Calculated properties

## AgCuAl2 (P-6m2)
EAM (force field) results
remark: doubtful: it relaxed to a cell whose proportions differ from the given one's by over 8%
lowest optical phonon at the zone centre (negative if imaginary): 54.37 cm⁻¹

## ZrReS4 (P-6m2)
vdW-DF results
remark: doubtful
magnetic moment: 0.00 μB per atom

## CdZnSn2O6 (R3), -1.5% biaxial strain in the (10-10) plane
PBE0@PBE results
calculated band gap: 3.86 eV

## SnMgS2 (P4/mmm)
rVV10 results
remark: without LO-TO splitting
highest zone-center phonon: 167 cm⁻¹

## Pb3Si (P3m1)
GGA-PBEsol results
volume: 34.9 Å³ per atom

## face-centered cubic palladium
TPSS results
volume: 14.9 Å³ per atom
measured: volume = 14.75 Å³/atom (diffraction)

## ordered Si0.5Ge0.5 (P6_3mc), on the lattice of SiSn
LDA results
elastic constant C44: 37.38 GPa
Poisson's ratio (Hill average): -0.072
longitudinal speed of sound in a polycrystal: 4.923 km/s
transverse speed of sound in a polycrystal: 3.597 km/s
elastic Debye temperature: 390.7 K

## Hg3ZnSe2TeS (Pm), +2% biaxial strain in the (001) plane
Stillinger-Weber (force field) results
energy relative to the unstrained cell: 6.185 meV/atom
mean in-plane stress, positive in tension: 1.796 GPa

## TaW2Ge3Si3 (I4mm)
optB88-vdW results
volume: 15.1 Å³ per atom

## plumbous oxide, freestanding sheet
GGA-PBEsol results
ionization energy: 4.76 eV

## CuSbS2 (R3m)
GGA-PBE results
formation energy: -0.02 eV per atom
measured: CuSbS2 (Pnma): formation enthalpy = -119 kJ/mol (298 K, EMF)

## BaAlSiH (P3m1), -1.6% biaxial strain in the (0001) plane
PET-MAD-S 1.6 (machine-learned potential) results
remark: without LO-TO splitting
highest zone-center phonon: 1293 cm⁻¹

## Sc3InAlN5 (R3m)
GGA-PBE results
electron effective mass: 0.48 electron masses

## Mg3Bi (Pm-3m)
LDA (VWN) results
remark: doubtful
mean Fermi velocity: 9.959 10⁵ m/s

## HfSSe, sheet
GGA-PBE results
formation energy: -1.46 eV per atom

## BaCaTi2O6 (P4/mmm)
GGA-PBEsol results
density: 5.144 g/cm³
mean distance to the nearest neighbour: 2.096 Å
lattice constant a: 3.908 Å
lattice constant c: 7.801 Å
mean distance from the Ca site to its 12 nearest neighbours: 2.715 Å